Calculated properties

## HgCuBrI (P3m1)
PET-OMat-S (machine-learned potential) results
bulk modulus: 21 GPa

## CrCd3 (Pm-3m)
MACE-MPA-0 (machine-learned potential) results
remark: not the ground state
bulk modulus: 61 GPa

## CaCu2Sn2 (C2/m)
SevenNet-0 (machine-learned potential) results
bulk modulus: 58 GPa

## TiMoN2 (R-3m)
MACE-MPA-0 (machine-learned potential) results
bulk modulus: 278 GPa

## GaBAl3O8 (Cm)
MACE-MPA-0 (machine-learned potential) results
bulk modulus: 111 GPa

## Li2Nb2Se3S (P3m1)
PET-OMAD-S (machine-learned potential) results
bulk modulus: 70 GPa

## MnPtZn2 (I4/mmm), at 3 GPa
SevenNet-l3i5 (machine-learned potential) results
bulk modulus: 145 GPa

## BaCuZn2 (Cmcm)
PET-OMat-S (machine-learned potential) results
bulk modulus: 41 GPa

## MoCu2Al (P4/mmm)
DFT-PBEsol results
bulk modulus: 182 GPa

## Ag2UF6 (P-62m)
DFT-PBEsol results
bulk modulus: 75 GPa

## AuMg5Ga4 (R-3m)
DFT-PBEsol results
bulk modulus: 54 GPa

## MgZn2Cl6 (C2/m), on the lattice of MgMn2Cl6
r2SCAN+rVV10 results
bulk modulus: 20 GPa

## Sr2RhCdN (P4/mmm)
DFT (r2SCAN) results
bulk modulus: 66 GPa

## Sc2SbS (R-3m)
MACE-MPA-0 (machine-learned potential) results
bulk modulus: 70 GPa

## B20 manganese silicide (P2_13)
DFT-PBEsol results
bulk modulus: 219 GPa
measured: bulk modulus 164 GPa

## Zr4GeC2Se (P-6m2)
DFT-PBEsol results
bulk modulus: 159 GPa